crystal  space group  case  method  result  measured
Ba2SrPbTe4  P2/m  -  DFT-r2SCAN  unit-cell edge length a 8.376 Å; length of lattice vector b 4.841 Å; unit-cell parameter c 8.394 Å; crystal density 5.587 g cm⁻³; average nearest-neighbor distance ⟨d_NN⟩ 3.385 Å; ∠(a, c) of the conventional cell 109.5 deg  -
BaCa3Zn2  #99  -  DFT-HSE06  elastic tensor component C44 12.54 GPa; isotropic Poisson ratio (VRH) 0.212; longitudinal sound speed in the polycrystalline material 3.553 km/s; isotropic aggregate V_S 2.148 km/s; θ_D from elastic constants 217.5 K  -
Ni8AgAu  #10  -  SevenNet-0 (machine-learned potential)  ΔH_f 0.15 eV atom⁻¹  -
ScNiZn4  P-6m2  on the lattice of YNiZn4  DFT-HSE06  theoretical E_gap 0.00 eV  -
Ba3ZnN2O  #123  -  DFT-HSE06  lowest Γ-point phonon frequency excluding acoustic modes (imaginary reported as negative) 36.01 cm-1  -
Hf2PdSb3  P-4m2  -  rev-vdW-DF2  theoretical E_gap 0.00 eV  -
Nb4ZnGaC2  P-6m2  -  SevenNet-0 (machine-learned potential)  lowest Γ-point phonon frequency excluding acoustic modes (imaginary reported as negative) 54.66 cm-1  -
Sc3InN4  #221  at 7.5 GPa  optB86b-vdW  cell volume per atom 11.3 Å³ per atom  -
chalcopyrite CdSnAs2  -  +2% uniaxial strain along [110]  PET-OMAD-S+D3(BJ) (machine-learned potential)  lowest Γ-point phonon frequency excluding acoustic modes (imaginary reported as negative) 42.02 cm-1  -
CuGa3As2Te2  #115  -  DFT-HSE06  theoretical E_g (direct) 0.843 eV  -
chalcopyrite CuGaTe2  -  -  DFT-PBEsol  cell volume per atom 26.8 Å³ per atom  -
Ag5BrI4  #139  -  DSH+SOC  theoretical E_gap 2.30 eV  -
Ga2SbS4  #87  +2.4% biaxial strain in the (001) plane  DFT-r2SCAN  strain along the (001) plane normal -0.342 %  -
FrYSe2  #166  -  DFT-PBEsol  harmonic average of the effective mass of holes over crystal directions 0.426 mₑ; Voigt–Reuss–Hill shear modulus 22.97 GPa; E_Hill 57.52 GPa; elastic tensor component C11 68.01 GPa; elastic tensor component C12 19.33 GPa  -
ZrGeO4  I41/a  -  DFT-r2SCAN  unit-cell edge length a 4.873 Å; unit-cell parameter c 10.59 Å; crystal density 6.017 g cm⁻³; average nearest-neighbor distance ⟨d_NN⟩ 1.833 Å; shortest Ge–neighbor distance in the first coordination shell 1.771 Å; distance from germanium to the furthest atom in its first coordination sphere 1.771 Å  a = 4.866, c = 10.55 Å (diffraction)
ZnBe4Se2Te3  #119  -  DFT (LDA)  theoretical E_g (direct) 1.509 eV  -